Calculated properties

PET-OMat-S (machine-learned potential) gives the S2Sc2Se (100) surface [I-4m2] (3.8 Å film) a surface energy σ of 0.45 J/m2.
DFT-PBE predicts that the rutile HfO2 (001) surface (9.6 Å film) has an ionization potential of 6.05 eV.
AM05 predicts that AlGa3P3Sb [Cm] has an atomic volume of 22.6 Å³/atom.
DFT-HSE06 gives Cl_Se in Mo2S3Se [Pmm2] (1 in 4) a computed maximum bandgap in the neighbourhood of the Fermi energy of 0.519 eV, a computed highest occupied to lowest unoccupied eigenvalue gap of 0.000 eV, a total spin magnetic moment of the cell of 1 μB and a max. atomic spin moment ms of 0.312 μB. In experiments on Mo2S3Se (alloy, P63/mmc), the optical gap is 1.79 eV (1 layer, photoluminescence).
DFT-PBEsol gives a (100)-oriented film of O3Y2 (about 11 Å thick, with S for the outermost O) an average nearest-neighbor distance of 2.230 Å, an out-of-plane distance between the outermost atoms of 11.76 Å and a distance from a substituent to the closest unsubstituted atom of the slab of 2.673 Å.
DFT-HSE06 gives the (11-20) surface of B2AsSb [R3m] (8.9 Å film) a computed smallest valence-to-conduction band gap at the same k-point of 1.281 eV.
DFT-r2SCAN gives Sb substituting for As (site 1 of 4) in In5PAs4 [Cm] (1 in 12) an a-axis lattice constant of 7.467 Å, a b lattice parameter of 4.312 Å, a cell parameter along the c axis of 17.77 Å, an average of the 4 shortest interatomic distances from the doping site of 2.778 Å and a relative change in volume per atom of 1.480 %.
DFT-PBE predicts that Co2SnV [Fm-3m] has a N(E) within ~0.2 eV of EF of 0.926 states/eV per atom, a mean Fermi velocity ⟨vF⟩ of 1.645 10⁵ m/s, a spin polarization near the Fermi level of 89.14 % and a max. atomic spin moment ms of 1.033 μB.
revPBE+D3 predicts that Pb_Al (site 2 of 2) in Al2GaP3 [P3m1] (1 in 8) (remark: doubtful: the moment doesn't fit the electron count, so bands are partly filled on this k-mesh) has a total spin magnetic moment of the cell of 0.555 μB and a max. atomic spin moment ms of 0.095 μB.
DFT-PBEsol predicts that GeO8Si2Sn [C2] has a mass density of 3.385 g/cm3, an average nearest-neighbor distance of 1.668 Å, an a-axis lattice constant of 7.137 Å, a b lattice parameter of 7.121 Å, a cell parameter along the c axis of 7.250 Å and a β (conventional cell) of 90.00 deg.
DFT-PBE predicts that HfNbSi8Ta6 [Amm2] has an E_form of -0.30 eV per atom.
PBE+D3 gives Cd3Mg2O6Zn [Cm] a harmonic average of the effective mass of holes over crystal directions of 0.516 m_e and a mixing enthalpy with respect to Cm MgZn2O3 and Cm MgCd2O3 of -3.022 meV per atom.